DFT results

According to PET-MAD-S 1.6 (machine-learned potential), AgCu2AuSn2 (I4mm) has a shear modulus (Hill average) of 24.75 GPa, a Young's modulus (Hill average) of 67.61 GPa, an elastic constant C11 of 106.7 GPa, an elastic constant C12 of 55.19 GPa, an elastic constant C13 of 76.47 GPa and an elastic constant C33 of 154.2 GPa.

According to PET-OMat-S (machine-learned potential), monoclinic In3Ga3AsSb5 (#8) has a shear modulus (Hill average) of 22.55 GPa, a Young's modulus (Hill average) of 57.22 GPa, a highest zone-centre vibration of the computed cell of 208.8 cm⁻¹, an energy of mixing from Ga6AsSb5 and In6AsSb5 in the Cm structure of 9.591 meV/atom, a Poisson's ratio (Hill average) of 0.269 and a Vickers hardness (empirical estimate) of 3.405 GPa.

According to SevenNet-l3i5 (machine-learned potential), tetragonal Ba4F4BrClI2 (#107) has a shear modulus (Hill average) of 11.59 GPa, a Young's modulus (Hill average) of 29.83 GPa, a highest zone-centre vibration of the computed cell of 278.7 cm⁻¹, an energy of mixing from Ba2F2BrI and Ba2F2ClI in the P4mm structure of 0.829 meV/atom, a Poisson's ratio (Hill average) of 0.287 and a longitudinal speed of sound in a polycrystal of 2.849 km/s.

According to SevenNet-l3i5 (machine-learned potential), monoclinic PdNiAuAg (#8) has a shear modulus (Hill average) of 34.80 GPa, a Young's modulus (Hill average) of 96.45 GPa and a Poisson's ratio (Hill average) of 0.386.

According to TPSS, rock-salt NaCl (Fm-3m) has a shear modulus (Hill average) of 13.76 GPa, a Young's modulus (Hill average) of 33.95 GPa, an elastic constant C11 of 44.34 GPa, an elastic constant C12 of 9.73 GPa, an elastic constant C44 of 11.79 GPa and a Poisson's ratio (Hill average) of 0.234. In experiments on it, the shear modulus is 14.4 GPa (halite, 298 K, Voigt-Reuss-Hill average), the Young's modulus is 39.98 GPa (single crystal), the C11 is 48.7 GPa (single crystal, 300 K), the C12 is 12.6 GPa (NaCl structure, 298 K, adiabatic), the C44 is 12.6 GPa (rocksalt, single crystal, adiabatic) and the Poisson's ratio is 0.25 (rock salt).

According to PBEsol, trigonal Mg3ZnGe2O8 (#164) has a shear modulus (Hill average) of 47.80 GPa, a Young's modulus (Hill average) of 126.7 GPa, an elastic constant C11 of 165.3 GPa, an elastic constant C12 of 97.18 GPa, an elastic constant C13 of 65.93 GPa and an elastic constant C33 of 327.4 GPa.

At the SevenNet-l3i5 (machine-learned potential) level, corundum-type diindium trioxide shows a shear modulus (Hill average) of 57.74 GPa, a Young's modulus (Hill average) of 153.6 GPa, an elastic constant C11 of 255.6 GPa, an elastic constant C12 of 135.4 GPa, an elastic constant C13 of 100.8 GPa and an elastic constant C33 of 194.3 GPa. Experimentally, In2O3 (phase not stated) has a Young's modulus of 160.03 GPa (film, 298 K, crystallised by plasma bombardment at -800 V bias, on glass, 30 nm indentation depth, nanoindentation).

At the PET-OMAD-S (machine-learned potential) level, In2AlGaSb4 (I-4) shows a shear modulus (Hill average) of 22.53 GPa, a Young's modulus (Hill average) of 58.00 GPa, a highest zone-centre vibration of the computed cell of 302.3 cm⁻¹, an energy of mixing from InGaSb2 and InAlSb2 in the I-42d structure of 0.906 meV/atom, a Poisson's ratio (Hill average) of 0.287 and a Vickers hardness (empirical estimate) of 3.402 GPa.

According to r2SCAN, zincblende SiGe (#216) has a shear modulus (Hill average) of 64.37 GPa, a Young's modulus (Hill average) of 154.2 GPa, an elastic constant C11 of 150.0 GPa, an elastic constant C12 of 52.31 GPa, an elastic constant C44 of 77.46 GPa and a Poisson's ratio (Hill average) of 0.197.

At the AM05 level, diamond cubic elemental silicon (#227) shows a shear modulus (Hill average) of 62.23 GPa, a Young's modulus (Hill average) of 152.6 GPa, an elastic constant C11 of 156.6 GPa, an elastic constant C12 of 61.06 GPa, an elastic constant C44 of 74.30 GPa and a Poisson's ratio (Hill average) of 0.226. Experiment gives Si (Fd-3m) a shear modulus of 66.2 GPa, a Young's modulus of 160 GPa (298 K), a C11 of 166 GPa (diamond, ultrasonic wave propagation), a C12 of 63.94 GPa (cubic, single crystal, 298 K), a C44 of 79 GPa (diamond, single crystal, 298 K, p-type, 160 ohm cm, Debye-Sears effect) and a Poisson's ratio of 0.28 (cubic).

According to PET-MAD-S 1.6+D3(BJ) (machine-learned potential), trigonal Ga3Al3AsP2Sb3 (#157) has a shear modulus (Hill average) of 35.38 GPa, a Young's modulus (Hill average) of 89.90 GPa, a highest zone-centre vibration of the computed cell of 380.6 cm⁻¹, an energy of mixing from GaAlAsSb and GaAlPSb in the P3m1 structure of -1.618 meV/atom, a Poisson's ratio (Hill average) of 0.271 and a Vickers hardness (empirical estimate) of 5.342 GPa.

At the MACE-MPA-0 (machine-learned potential) level, IrNiGe2 (Pmn21) shows a shear modulus (Hill average) of 61.15 GPa and a Young's modulus (Hill average) of 161.5 GPa.